First-principles data

| crystal | symmetry | system | method | remark | result | measured |
|---|---|---|---|---|---|---|
| Ba2RbP5O15 | #7 | - | revPBE | - | formation energy -2.33 eV/atom | - |
| Rb4GeP4S12 | #15 | - | PBE+D3 | - | volume 26.8 Å³/atom | volume = 27.35 Å³/atom (293 K, diffraction) |
| fluorite-type SrF2 | - | - | PBEsol, Reuss's bound at 300 K, on the crystal relaxed again in that | - | bulk modulus 67 GPa | bulk modulus = 70 GPa (fluorite) |
| galena (PbS) | Fm-3m | - | BEEF-vdW | - | longitudinal speed of sound 3.53 km/s; transverse speed of sound 2.02 km/s; Debye temperature 216 K | longitudinal speed of sound = 4080 m/s (cubic, 298 K), transverse speed of sound = 1910 m/s, or 1.91 km/s (NaCl type), Debye temperature = 229 K (from elastic constants) |
| Cu2Cs3I5 | #62 | - | PBEsol | - | lattice constant a 10.050 Å; lattice constant b 11.525 Å; lattice constant c 14.137 Å | a = 10.147, b = 11.675, c = 14.386 Å (diffraction, on the paper's own axes) |
| Bi2Mo3O12 | P21/c | - | revPBE+D3 | D3 may have made this false; it relaxed far from the starting structure | lattice constant a 7.527 Å; lattice constant b 11.766 Å; lattice constant c 11.808 Å; cell angle β 109.62 degrees | - |
| RhCeAs | #62 | - | revPBE | - | formation energy -1.11 eV/atom | - |
| antifluorite Mg2Ge | Fm-3m | - | optB88-vdW | - | formation energy -0.34 eV/atom | formation enthalpy = -115.2 kJ/mol (cubic, 298 K) |
| ZnHo2BaO5 | #62 | - | r2SCAN+D3 | 4f levels left out | calculated least direct gap 3.64 eV | - |
| calcite-type MnCO3 | - | - | BLYP | - | elastic constant C33 109 GPa; elastic constant C44 31.2 GPa; elastic constant C66 49.1 GPa | C33 = 133 GPa (Brillouin scattering), C44 = 44.5 GPa (Brillouin scattering), C66 = 66 GPa (Brillouin scattering) |
| sphalerite (ZnS) | - | - | r2SCAN0 | - | electronic permittivity 4.89 | electronic permittivity = 5.105 (zincblende, polycrystal, CVD multispectral grade, high-frequency limit) |
| alpha-Bi2Mg3 | - | - | HSEsol | - | isotropic shear modulus 16.8 GPa; isotropic Young's modulus 44.5 GPa; isotropic Poisson's ratio 0.327; elastic constant C11 71.2 GPa; elastic constant C12 37.1 GPa; elastic constant C13 22.8 GPa | shear modulus = 13.4 GPa (resonant ultrasound spectroscopy), Young's modulus = 36 GPa (by resonant ultrasound spectroscopy) |
| zinc-blende ZnSe | F-43m | - | r2SCAN+rVV10 | - | volume 22.4 Å³/atom | volume = 22.76 Å³/atom (diffraction) |
| Pb2MnO4 | P-421c | on the r2SCAN+U structure | CAM-B3LYP | - | calculated band gap 5.38 eV | - |
| CuCa2O3 | #71 | - | revPBE+D3 | - | bulk modulus 116 GPa | - |
| PbF2 | Fm-3m | - | HSE06 | - | TO phonon at Γ 88.1 cm⁻¹ | zone-centre TO phonon = 102 cm⁻¹ (fluorite, infrared-active F1u mode) |